Simulation summary

## ordered Y2Al0.5In0.5N3 (Pmmm, no. 47), 1 + 1 superlattice
SevenNet-l3i5 (machine-learned potential) results
shear modulus (Hill average): 79.91 GPa
Young's modulus (Hill average): 205.3 GPa

## ordered W0.5Mo0.5SeS (P-6m2, no. 187), 2 + 2 superlattice
rev-vdW-DF2 results
theoretical band gap: 0.80 eV
measured: W0.5Mo0.5SeS (alloy, P63/mmc): optical gap = 1.74 eV (nanostructure, UV-Vis absorbance)

## BiSnNi2 (P-3m1, no. 164), 4 + 4 superlattice
optB88-vdW results
density of states within about 0.4 eV of the Fermi level: 0.557 states/eV per atom

## Mg3O2Se (P-3m1, no. 164)
PBE results
remark: doubtful: it includes the strain energy of another functional's geometry
energy of formation: -1.91 eV/atom

## CuAu-ordered Ga0.5Al0.5As (P-4m2, no. 115)
PBEsol results
hole mass (harmonic mean over directions): 0.150 m_e

## ordered HgSe0.5S0.5 (P3m1, no. 156)
Stillinger-Weber (force field) results
volume: 26.6 Å³/atom

## Al4Sr (I4/mmm, no. 139)
AM05 results
remark: doubtful: it includes the strain energy of another functional's geometry
energy of formation: -0.18 eV/atom

## ordered AlTe0.5Se0.5, atomically thin sheet
PET-OMat-S+D3(BJ) (machine-learned potential) results
energy of formation: -0.38 eV/atom

## La2MgO4 (I4/mmm, no. 139)
r2SCAN results
lattice constant a: 3.888 Å
lattice constant c: 12.52 Å
density: 6.426 g/cm³
mean distance to the nearest neighbour: 2.132 Å
mean distance from La to its 9 nearest neighbours: 2.653 Å

## PdCo (P-6m2, no. 187), 1 + 1 superlattice
PBEsol results
net moment: 1.11 μB/atom
measured: PdCo (phase not stated): saturation moment per atom = 1.16 μB

## SrBaHfSnO6 (P4mm), 1 + 1 superlattice
LDA results
remark: doubtful
hole mass (harmonic mean over directions): 1.305 m_e

## InS, atomically thin sheet, two layers, turned 180°, S over S
PBE+D3(BJ) results
theoretical band gap: 1.57 eV

## BSb, atomically thin sheet, two layers, parallel, Sb over Sb
rev-vdW-DF2 results
lattice constant a: 3.719 Å
mean distance to the nearest neighbour: 2.150 Å
height between the outermost atoms: 4.645 Å
spacing of the two layers' centres: 4.533 Å

## ordered Hf0.5Ti0.5VSi4 (Amm2, no. 38)
PBE results
remark: doubtful: it includes the strain energy of another functional's geometry
energy of formation: -0.39 eV/atom

## ordered TaSn0.5Si0.5C2 (P3m1, no. 156), 1 + 1 superlattice
PBEsol results
energy of formation: 0.36 eV/atom

## ordered Hf1.5Zr1.5O (P321, no. 150), 1 + 1 superlattice
SevenNet-l3i5 (machine-learned potential) results
elastic Debye temperature: 279.8 K

## GeSiCSn (P3m1, no. 156)
WC results
theoretical band gap: 0.00 eV

## Sb2Se3, atomically thin sheet, two layers, parallel, Se over a deeper Se
PBE+D3(BJ) results
ionization energy: 5.17 eV

## WSeTe, atomically thin sheet, two layers, turned 180°, Te over W
HSE06@PBE results
remark: doubtful
ionization energy: 5.47 eV

## ordered Ba0.5Sr0.5Zr0.5Ti0.5O3 (Pm, no. 6), 1 + 1 superlattice
rigid-ion Morse (force field) results
remark: doubtful
bulk modulus: 173 GPa

## ordered Hg0.5Zn0.5Se0.5S0.5 (P3m1, no. 156), 3 + 3 superlattice
PBEsol+D3 results
volume: 23.7 Å³/atom

## WTaCN (P3m1, no. 156), 4 + 4 superlattice
PET-OMat-S (machine-learned potential) results
energy of formation: -0.07 eV/atom

## ordered In0.5Al0.5N (Cm, no. 8)
PBEsol results
lattice constant a: 12.13 Å
lattice constant b: 3.307 Å
lattice constant c: 5.774 Å
density: 5.502 g/cm³
mean distance to the nearest neighbour: 1.960 Å
β of the conventional cell: 117.7 °

## CuAuAgIn (P4/mmm), 1 + 1 superlattice
PBE+D4 results
density of states within about 0.4 eV of the Fermi level: 0.278 states/eV per atom

## Sn2PbCaF4I4 (P4mm, no. 99), 1 + 1 superlattice
LDA results
theoretical band gap: 1.63 eV

## CoO2, atomically thin sheet, two layers, parallel, O over a deeper O
r²SCAN+D3(BJ) results
density of states within about 0.2 eV of the Fermi level: 0.653 states/eV per atom
spin polarisation near the Fermi level: -98.64 %
largest spin moment on one atom: 0.719 μB
binding energy of the two layers: 0.330 J/m²

## ThCr2Si2-type Ni2BaAs2
PBE results
density of states within about 0.4 eV of the Fermi level: 0.760 states/eV per atom

## InSe, sheet, two layers, turned 180°, Se over In
PET-OMAD-S+D3(BJ) (machine-learned potential) results
binding energy of the two layers: 0.484 J/m²

## AlZnFe2Co4 (P4/mmm), 2 + 2 superlattice
SevenNet-0 (machine-learned potential) results
volume: 11.7 Å³/atom

## BiSbSe2Te, sheet, two layers, parallel, Se over Bi
r²SCAN+D3(BJ) results
theoretical smallest direct gap: 1.054 eV

## NiCoFe2Be2Si2 (P-4m2, no. 115), 1 + 1 superlattice
SevenNet-0 (machine-learned potential) results
shear modulus (Hill average): 48.13 GPa
Young's modulus (Hill average): 133.4 GPa

## AgNaCl2 (P4/mmm, no. 123), 1 + 1 superlattice
PBE results
volume: 22.7 Å³/atom